Li2Ca2Si2O7 (P6122): theory against experiment

Volume
- calculated, r2SCAN: 11.84 Å³/atom
- lab: 11.90 Å³/atom (295 K, diffraction)